First-principles data

Task: estimate the PET-OMAD-S (machine-learned potential) result for fergusonite lanthanum niobate (C2/c, #15).
Answer: polycrystalline shear modulus in the Voigt-Reuss-Hill approximation 34.94 GPa, Young's modulus (Voigt–Reuss–Hill average) 95.32 GPa, isotropic Poisson ratio (VRH) 0.364, polycrystalline longitudinal elastic wave velocity vl 5.280 km/s, polycrystalline shear wave velocity 2.441 km/s and Debye temperature (elastic) 340.0 K

Task: estimate the DFT-PBEsol result for 2H-zinc sulphide.
Answer: polycrystalline shear modulus in the Voigt-Reuss-Hill approximation 33.87 GPa, Young's modulus (Voigt–Reuss–Hill average) 88.96 GPa, C11 127.0 GPa, C12 60.75 GPa and C13 47.04 GPa
In experiments on it, the shear modulus is 33.3 GPa (single crystal), the Young's modulus is 87.3 GPa (single crystal), the C11 is 131.2 GPa, the C12 is 59 GPa (single crystal, ultrasonic) and the C13 is 45 GPa (single crystal, ultrasonic).

Q: What does PET-OMAD-S (machine-learned potential) give for B2 NiAl?
A: The polycrystalline shear modulus in the Voigt-Reuss-Hill approximation is 61.54 GPa, the Young's modulus (Voigt–Reuss–Hill average) is 163.1 GPa, the C11 is 187.7 GPa, the C12 is 139.6 GPa, the C44 is 113.2 GPa and the highest zone-center phonon frequency of the computed cell is 332.1 cm⁻¹.
Experimentally, NiAl (Pm-3m) has a shear modulus of 71.5 GPa (B2, 298 K), a Young's modulus of 190 GPa, a C11 of 211.5 GPa (B2), a C12 of 143.2 GPa (single crystal) and a C44 of 112 GPa (B2, single crystal, 298 K).

Task: estimate the DFT-PBEsol result for B2NAs (P-4m2, #115) (-1% biaxial strain in the (100) plane).
Answer: polycrystalline shear modulus in the Voigt-Reuss-Hill approximation 179.4 GPa, Young's modulus (Voigt–Reuss–Hill average) 422.9 GPa, strain energy per atom 3.140 meV per atom, mean biaxial stress (tension positive) -5.263 GPa, isotropic Poisson ratio (VRH) 0.179 and polycrystalline longitudinal elastic wave velocity vl 9.649 km/s